Formula, Space group, Case, Method, Remark, Computed energy band gap [eV], lab value
Si5C, Cm, -, HSE06, -, 0.00, -
monoclinic TeSe2, "C2/m, no. 12", -, HLE17, -, 0.58, -
LuInSe2, R-3m, -, M06-SX, -, 0.91, -
orthorhombic KScTi2O6, "Imm2, no. 44", fixed KScHf2O6 cell, r2SCAN, -, 2.46, -
BC8 Si, -, under biaxial strain of -0.8% in the (001) plane, SCAN, -, 0.00, "unstrained Si (BC8, Ia-3): band gap = 0.03 eV (direct)"
orthorhombic CoGe, "Pnma, no. 62", "-3% (010) biaxial strain, out-of-plane dimension fixed", PBEsol, -, 0.00, "unstrained CoGe (P213): band gap = 0 eV (metallic, no gap)"
pyrite-type MgO2, -, under biaxial strain of -1% in the (001) plane, HSE06, -, 6.38, "MgO2 (Pa-3): optical gap = 4.41 eV (nanostructure, UV-Vis absorption)"
brownmillerite Sr2In2O5, Ima2, +1% uniaxial strain along [001], HISS, -, 3.04, -
rhombohedral CuSiAsO, "R3m, no. 160", -, MN12-SX, -, 1.64, -
tetragonal Ba2InO3F, "P4/nmm, no. 129", under biaxial strain of +2% in the (001) plane, DD-PBE0, -, 4.61, "unstrained Ba2InO3F (P4/nmm): band gap = 4.28 eV (powder, diffuse reflectance)"
Ga2Se2Te, I41md, "+1% uniaxial strain along [001], other dimensions held", B3PW91, -, 2.90, -
PtPbSeTe, Pmn21, -, HSE12s, -, 0.00, -
cubic PdAl2, "Fm-3m, no. 225", -, HSEsol, -, 0.00, -
tetragonal Ag2CdZrS4, "I-42m, no. 121", -, HSE06, -, 2.30, -
trigonal ZrPt2SSe5, "P3m1, no. 156", -, HSE06+D3(BJ), -, 0.00, -
MgAl2GeN4, I-42m, -, N12, -, 3.58, -
cubic RbTaO3, "Pm-3m, no. 221", fixed KTaO3 cell, GLLB-SC, -, 4.41, -
triclinic B6AsP3Sb2, "P1, no. 1", -, HSE06, -, 1.25, -
monoclinic PbBiO2F, "P2_1/m, no. 11", -, r²SCANh, -, 3.29, -
Mg3HgS4, P-43m, at 2 GPa, DD-RSH-CAM, -, 3.69, -
orthorhombic Rb2CuAuC4, "Pmmm, no. 47", -, Hartree-Fock+SOC, "doubtful: the step to a band edge, which was taken from another method's bands, may not hold here", 9.23, -
Nb8Ni3Ru, C2/m, "-3% biaxial strain in the (001) plane, other dimensions held", optB88-vdW, -, 0.00, -
zinc-blende SiGe, -, under biaxial strain of -1% in the (110) plane, TASK, -, 0.96, "Si0.5Ge0.5 (alloy, amorphous): optical gap = 1.45 eV (film, hydrogenated a-Si,Ge:H, about 50 at.% Ge, glow discharge, Tauc plot)"
AcScSeO6, P312, -, r²SCAN+D3(BJ), -, 2.82, -